Sc2MnGe2 (P4/mbm); PBEsol (remark: not the ground state); volume per atom: 17.0 Å³/atom
Nb3SiN (Cmcm, #63); r2SCAN; volume per atom: 14.1 Å³/atom
YAuAgGa (Imm2, #44); PBEsol; volume per atom: 19.0 Å³/atom
CaMgLa4Se6 (P2/m); r2SCAN; volume per atom: 26.9 Å³/atom
Cu2HgSiSe2Te2 (Fmm2); PET-MAD-S 1.6 (machine-learned potential); volume per atom: 25.3 Å³/atom
MnV4PtC2 (Immm, #71); MACE-MPA-0 (machine-learned potential); volume per atom: 11.2 Å³/atom
HfZrPt2S8 (P2/m); PET-OMat-S+D3(BJ) (machine-learned potential); volume per atom: 19.9 Å³/atom
Au2AgIn2Sn (P-4m2, #115); HSE06; volume per atom: 23.3 Å³/atom
Bi2O3 (Pbcn, #60); MACE-MPA-0 (machine-learned potential) (remark: doubtful: it relaxed to a cell whose proportions differ from the given one's by over 8%); volume per atom: 20.1 Å³/atom; vs experiment: Bi2O3 (P-421c): volume 16.88 Å³/atom (diffraction)
Ba2Ta5Nb3O12 (Fmmm, #69); SevenNet-l3i5 (machine-learned potential); volume per atom: 13.5 Å³/atom
ordered Cd0.75Hg0.25O (Pmmm, #47); rev-vdW-DF2; volume per atom: 13.7 Å³/atom
Ba3SrLa4N4Se4 (P1); r2SCAN; volume per atom: 29.7 Å³/atom